Compound	Symmetry	System	observed	Theory	Remark	Result
KLi2SbSe4	I-42m	Br substituting for Se, 1 in 16	-	HSE06	doubtful	theoretical widest gap in the density of states around E_F 0.768 eV
tetragonal CsLiHgTe2	I-4m2	Na substituting for Li, substituted fraction x = 1/5	-	HSE06	-	theoretical widest gap in the density of states around E_F 1.410 eV; theoretical gap between the highest occupied and lowest unoccupied levels 1.410 eV
γ-Ba4Ta2O9	P63/m	Sn substituting for Ta, substituted fraction x = 1/4	-	DD-RSH-CAM	-	theoretical widest gap in the density of states around E_F 4.806 eV; theoretical gap between the highest occupied and lowest unoccupied levels 1.264 eV; total spin magnetic moment of the cell 1 Bohr magnetons; largest atomic spin magnetic moment 0.325 Bohr magnetons
Be4CdZn3Te8	P3m1	neutral Be vacancy (site 2 of 4), 48-atom cell	-	PBEsol	-	theoretical widest gap in the density of states around E_F 1.117 eV; theoretical gap between the highest occupied and lowest unoccupied levels 0.000 eV
triclinic Cd5ZnSe6	P1	-	-	r2SCAN	-	theoretical widest gap in the density of states around E_F 1.147 eV; theoretical gap between the highest occupied and lowest unoccupied levels 1.147 eV
monoclinic Sc3Al3N2O6	C2/m	Sn substituting for Sc (4-fold site), substituted fraction x = 1/6	-	r2SCAN+rVV10	doubtful: the moment doesn't fit the electron count, so bands are partly filled on this k-mesh	theoretical widest gap in the density of states around E_F 0.742 eV; theoretical gap between the highest occupied and lowest unoccupied levels 0.000 eV
orthorhombic tantalum(V) oxide	Cmmm	Cr substituting for Ta, substituted fraction x = 1/8	undoped Ta2O5 (phase not stated): band gap 4.0 eV	CAM-B3LYP	-	theoretical widest gap in the density of states around E_F 5.673 eV; theoretical gap between the highest occupied and lowest unoccupied levels 5.673 eV; total spin magnetic moment of the cell 1 Bohr magnetons; largest atomic spin magnetic moment 0.981 Bohr magnetons
ScInS3	-	neutral S vacancy (next to 1 In and 2 Sc) in a sheet, 20-atom cell	-	HSE12	-	theoretical widest gap in the density of states around E_F 2.778 eV; theoretical gap between the highest occupied and lowest unoccupied levels 2.778 eV
Cs4AuBr3	Cmmm	Se substituting for Br (site 1 of 2), 1 in 12	-	LC-ωPBE	doubtful: the run may have ended in a false, metastable or unconverged electronic or spin state	theoretical widest gap in the density of states around E_F 4.476 eV; theoretical gap between the highest occupied and lowest unoccupied levels 0.000 eV; largest atomic spin magnetic moment 0.895 Bohr magnetons
cubic zinc peroxide	-	Pd substituting for Zn, substituted fraction x = 1/16	ZnO2 (Pa-3): band gap 4.5 eV (nanostructure, optical measurement)	PBEsol	-	theoretical widest gap in the density of states around E_F 0.759 eV; theoretical gap between the highest occupied and lowest unoccupied levels 0.759 eV
elpasolite-type K2LiFeF6	Fm-3m	Br substituting for F, 1 in 24	-	DD-r2SCANH	-	theoretical widest gap in the density of states around E_F 7.687 eV; theoretical gap between the highest occupied and lowest unoccupied levels 7.687 eV; total spin magnetic moment of the cell 20 Bohr magnetons; largest atomic spin magnetic moment 4.400 Bohr magnetons
orthorhombic Cu2SiS3	Cmc21	Ag substituting for Cu, substituted fraction x = 1/12	undoped Cu2SiS3 (phase not stated): band gap 2.56 eV	CAM-B3LYP	-	theoretical widest gap in the density of states around E_F 5.595 eV; theoretical gap between the highest occupied and lowest unoccupied levels 5.595 eV
beta-silver tetraiodomercurate(II)	-	-	Ag2HgI4 (I-4): band gap 2.45 eV (nanostructure, diffuse reflectance)	r2SCANh	-	theoretical widest gap in the density of states around E_F 2.182 eV; theoretical gap between the highest occupied and lowest unoccupied levels 2.182 eV
monoclinic InGa5AsSb5	P2	neutral As on the Sb site (site 2 of 3), 24 atoms per supercell	-	HSE06	-	theoretical widest gap in the density of states around E_F 0.365 eV; theoretical gap between the highest occupied and lowest unoccupied levels 0.365 eV
trigonal CdZn5SSe5	P3m1	In substituting for Zn (site 1 of 5), substituted fraction x = 1/15	-	DD-r2SCANH	-	theoretical widest gap in the density of states around E_F 1.693 eV; theoretical gap between the highest occupied and lowest unoccupied levels 0.000 eV
MgCd4S5	I-4m2	neutral Cd interstitial, 30-atom cell	-	optB88-vdW	-	theoretical widest gap in the density of states around E_F 0.638 eV; theoretical gap between the highest occupied and lowest unoccupied levels 0.000 eV
orthorhombic Cs2Li2ZrSe4	C222	neutral Li vacancy (site 2 of 2), 36 atoms per supercell	-	HSE06	-	theoretical widest gap in the density of states around E_F 3.314 eV; theoretical gap between the highest occupied and lowest unoccupied levels 0.000 eV
tetragonal GaAlSb2	P-4m2	-	-	HSE06	-	theoretical widest gap in the density of states around E_F 1.292 eV; theoretical gap between the highest occupied and lowest unoccupied levels 1.292 eV
rhombohedral gallium trifluoride	-	neutral H interstitial, 32 atoms per supercell	undoped GaF3 (rhombohedral, R-3c): band gap 9.6 eV	HSE06	-	theoretical widest gap in the density of states around E_F 7.073 eV; theoretical gap between the highest occupied and lowest unoccupied levels 0.000 eV
hexagonal SrP	P-62m	Se substituting for P (site 1 of 2), substituted fraction x = 1/18	-	MS1	-	theoretical widest gap in the density of states around E_F 0.491 eV; theoretical gap between the highest occupied and lowest unoccupied levels 0.000 eV
trigonal Cd5ZnS5Te	P3m1	-	-	B3LYP	-	theoretical widest gap in the density of states around E_F 0.832 eV; theoretical gap between the highest occupied and lowest unoccupied levels 0.832 eV
rhombohedral In4Al3P7	R3m	O substituting for P (site 4 of 7), substituted fraction x = 1/21	-	HSE06	-	theoretical widest gap in the density of states around E_F 0.388 eV; theoretical gap between the highest occupied and lowest unoccupied levels 0.000 eV
rhombohedral Cd4ZnS4Te	R3m	Au substituting for Cd (site 4 of 4), substituted fraction x = 1/16	-	HSEsol	-	theoretical widest gap in the density of states around E_F 0.933 eV; theoretical gap between the highest occupied and lowest unoccupied levels 0.000 eV
rhombohedral magnesium cyanamide	R-3m	-	-	TPSSh	-	theoretical widest gap in the density of states around E_F 4.822 eV; theoretical gap between the highest occupied and lowest unoccupied levels 4.822 eV
triclinic SnTiO3	P-1	-	SnTiO3 (R-3): band gap 1.82 eV (powder, diffuse reflectance)	DD-PBE0	-	theoretical widest gap in the density of states around E_F 2.113 eV; theoretical gap between the highest occupied and lowest unoccupied levels 2.113 eV
chalcopyrite ZnSnP2	I-42d	Co substituting for Zn, 25% Co	ZnSnP2 (chalcopyrite, I-42d): band gap 1.45 eV (300 K, direct, undoped)	HSE06	-	theoretical widest gap in the density of states around E_F 1.231 eV; theoretical gap between the highest occupied and lowest unoccupied levels 1.231 eV; total spin magnetic moment of the cell 3 Bohr magnetons; largest atomic spin magnetic moment 2.378 Bohr magnetons
Be2BO3F	R-3c	H substituting for O, 1 in 18	-	HSE06	-	theoretical widest gap in the density of states around E_F 3.750 eV; theoretical gap between the highest occupied and lowest unoccupied levels 2.328 eV; total spin magnetic moment of the cell 1 Bohr magnetons; largest atomic spin magnetic moment 0.040 Bohr magnetons
monoclinic InGa7P5As3	Pm	Si substituting for Ga (site 2 of 7), substituted fraction x = 1/28	-	HSE06	-	theoretical widest gap in the density of states around E_F 1.522 eV; theoretical gap between the highest occupied and lowest unoccupied levels 0.000 eV
monoclinic CuAuF5	C2/c	neutral F vacancy (next to 1 Au), 28 atoms per supercell	-	HSE06	doubtful	theoretical widest gap in the density of states around E_F 2.237 eV; theoretical gap between the highest occupied and lowest unoccupied levels 2.237 eV; total spin magnetic moment of the cell 3 Bohr magnetons; largest atomic spin magnetic moment 0.839 Bohr magnetons
rhombohedral InAl2N3	R3	Si substituting for Al (site 2 of 2), substituted fraction x = 1/8	-	HSE06	-	theoretical widest gap in the density of states around E_F 2.614 eV; theoretical gap between the highest occupied and lowest unoccupied levels 0.000 eV
triclinic Fe3Al2Si3	P-1	-	band gap 0.18 eV (polycrystal, Arrhenius plot of resistivity)	DD-RSH-CAM	-	theoretical widest gap in the density of states around E_F 0.963 eV; theoretical gap between the highest occupied and lowest unoccupied levels 0.963 eV
rhombohedral Ca4IrO6	R-3c	P substituting for O, P doping level: 8.33%	-	SOGGA	doubtful: the moment doesn't fit the electron count, so bands are partly filled on this k-mesh	theoretical widest gap in the density of states around E_F 0.934 eV; theoretical gap between the highest occupied and lowest unoccupied levels 0.000 eV